CsPuP2S7 (P21/c): theory against experiment

Volume: calculated: r²SCAN+rVV10 25.97 Å³/atom | measured: 26.00 Å³/atom (diffraction)